First-principles data

intermetallic Au<sub>3</sub>Ag [C2/m], (010)-oriented surface, d<sub>slab</sub> = 5.7 Å by PBEsol → nearest-neighbor distance averaged over all atoms 2.756 Å, slab thickness between the outermost nuclei 4.171 Å, minimum nearest-neighbour distance 2.740 Å
HfSi<sub>2</sub>Te<sub>8</sub>Ti, 2D form by r2SCAN → formation enthalpy -0.43 eV per atom
Ge2Si3 [C2/m], (100) surface, 9.8 Å film, hydrogen-capped by HSE06 → IP 4.92 eV
gallium aluminum arsenide GaAl<sub>4</sub>As<sub>5</sub> [Cm], (010)-oriented surface, d<sub>slab</sub> = 8.0 Å by PBE → IP 5.29 eV
monoclinic HfO2 [P21/c], (010) surface, 7.8 Å film by PBE → surface energy per unit area 2.44 J m⁻²
zinc-blende tin monocarbide, (110)-oriented surface, hydrogen-terminated film, 7.1 Å thick by PBE0@PBE → calculated band-gap energy 3.58 eV
PtSeTe [P3m1], 2D form, number of layers: 3 by rev-vdW-DF2 → nearest-neighbor distance averaged over all atoms 2.616 Å, geometric thickness (center to center of the outermost atoms) 12.95 Å, mean interlayer distance 5.122 Å
TaS2 [R-3m], sheet, 1 layer by LDA (remark: doubtful: it includes the strain energy of another functional's geometry) → formation enthalpy -1.13 eV per atom
ClCsIRb [R3m], (11-20)-oriented surface, d<sub>slab</sub> = 5.1 Å by PBE → IP 5.32 eV
BiSbTeSe2, sheet by r2SCAN (remark: doubtful) → conduction band minimum below the vacuum level 4.74 eV
alpha-V2O5 [Pmmn] by MACE-MPA-0+D3(BJ) (machine-learned potential) → atomic volume 13.1 Å^3/atom; vs observed: volume 12.80 Å³/atom (292 K, diffraction)
L10 NiPt [P4/mmm], (110)-oriented surface, d<sub>slab</sub> = 3.8 Å by PBE → nearest-neighbor distance averaged over all atoms 2.549 Å, slab thickness between the outermost nuclei 1.878 Å, minimum nearest-neighbour distance 2.549 Å
PbCl2-type ThS2 [Pnma], (001) surface, 4.3 Å film by PET-MAD-S 1.6+D3(BJ) (machine-learned potential) → surface energy per unit area 0.49 J m⁻²
wurtzite boron monophosphide, (10-10)-oriented surface, d<sub>slab</sub> = 8.3 Å by HSE06@PBE → IP 5.52 eV
zinc-blende FeN [F-43m], (110) surface, 9.0 Å film by PBE → surface energy per unit area 1.42 J m⁻²
monoclinic zirconium oxide [P2<sub>1</sub>/c], (001)-oriented surface, d<sub>slab</sub> = 7.8 Å by PBE (remark: doubtful: it includes the strain energy of another functional's geometry) → surface energy per unit area 1.14 J m⁻²; vs observed: ZrO2 (monoclinic, P21/c): mean surface energy 2.9 J/m² (surface enthalpy, hydrated surface, averaged over facets, calorimetry on nanoparticles)